Simulation summary

[DFT (PBEsol)] Ni₃Au₄ in I4/mmm, spins ferromagnetic: net spin moment = 0.14 μB/atom
[MN15-L] Ni8Si in I4/mmm: net spin moment = 0.47 μB/atom
[PBEsol+SOC] VBr3 in C2/m, spins alternating (100) planes: net spin moment = 0.00 μB/atom
[r2SCAN meta-GGA] Sr₂Cr₃O₃S₂ in Pbam: net spin moment = 1.20 μB/atom
[DFT-LDA] URuGa5 in P4/mmm (remark: not the ground state): net spin moment = 0.17 μB/atom
[r2SCAN meta-GGA] Fe₆CoPt₂Mn in P4mm: net spin moment = 2.07 μB/atom
[r2SCAN meta-GGA] GeMoF₆ in R-3: net spin moment = 0.25 μB/atom
[HSE12s] TiNb2CrN4 in R3m: net spin moment = 0.35 μB/atom
[DFT (PBEsol)] FeCo₄Ga₅ in P4/mmm: net spin moment = 0.00 μB/atom
[rVV10] Pt₃Ni₄Cu in I4/mmm, at 10 GPa: net spin moment = 0.41 μB/atom
[rVV10] Rh₅Co in P-3m1, +1% biaxial strain in the (0001) plane: net spin moment = 0.35 μB/atom
[HSE06 hybrid DFT] CoV in Pm-3m, +1% uniaxial strain along [110]: net spin moment = 1.00 μB/atom
[OFR2] Eu₂O₂S in P-3m1: net spin moment = 2.40 μB/atom
[LDA (VWN)] Fe₅CoZn₂ in Pbam: net spin moment = 1.73 μB/atom
[PBEsol+SOC] Sc₂MnAgC in P4/mmm (remark: not the ground state): net spin moment = 0.28 μB/atom
[optPBE-vdW] Ru2Ir9Co in P4/mmm, +1% biaxial strain in the (100) plane (remark: doubtful): net spin moment = 0.06 μB/atom
[rVV10] TiV₂SnS₈ in P2/m: net spin moment = 0.15 μB/atom
[v2-sregTM] PuGa in R-3m (remark: not the ground state): net spin moment = 2.12 μB/atom
[DFT-LDA] NiRhF₆ in R-3: net spin moment = 0.36 μB/atom
[optPBE-vdW] FeCo₂Sn in P4/mmm, +0.8% biaxial strain in the (001) plane: net spin moment = 1.35 μB/atom; vs measured: FeCo2Sn (Fm-3m): saturation moment per atom 1.295 μB (film, 5 K, magnetometry)
[r2SCAN meta-GGA] MnAl₂Pb in P6₃/mmc (remark: doubtful): net spin moment = 0.83 μB/atom
[TM] Pb₂Cr₃As₂O₂ in I-4m2, -3% biaxial strain in the (001) plane: net spin moment = 0.38 μB/atom
[HSE06 hybrid DFT] CeZnCd in P-62m (remark: doubtful): net spin moment = 0.38 μB/atom
[DFT-LDA] Hf₂Co₆C in Fm-3m, spins ferromagnetic: net spin moment = 0.18 μB/atom